Computed values

trigonal ordered Ga₀.₇₅Al₀.₂₅As (P3m1) | DFT (PBEsol) | ΔEf: -0.3 eV per atom
NiAs-type SnCu (P63/mmc) | BEEF-vdW | near-Fermi-level density of states (DOS, window half-width ≈ 0.2 eV): 0.349 states/eV per atom | average Fermi velocity: 11.50 10⁵ m/s
rhombohedral lanthanum orthoferrite, +2.4% biaxial strain in the (0001) plane | DFT (PBEsol) (remark: doubtful) | mean atomic volume: 11 A^3/atom [experimental value: unstrained LaFeO3 (Pnma): volume 12.14 Å³/atom (275 K, diffraction)]
tetragonal YRh₂Sn (I4/mmm), +4.5% shear strain between [110] and [001] | hybrid DFT (HSE06) (remark: without LO-TO splitting) | maximum zone-center phonon frequency (no LO-TO splitting): 215 cm^-1
ScNi2Ge2 (I4/mmm) | DFT-LDA | near-Fermi-level density of states (DOS, window half-width ≈ 0.2 eV): 0.761 states/eV per atom
tetragonal ordered Hf₀.₈Zr₀.₂ (I4/m) | hybrid DFT (HSE06) | minimum optical phonon frequency ω_min at the Γ point (imaginary modes negative): 81.69 cm^-1
orthorhombic MoWRh₄Cu₂ (Cmmm) | DFT (r2SCAN) | mean atomic volume: 14 A^3/atom
orthorhombic HgSiS (Pmn2₁) | hybrid DFT (HSE06) (remark: doubtful: it relaxed to a cell whose proportions differ from the given one's by over 8%) | mean atomic volume: 24 A^3/atom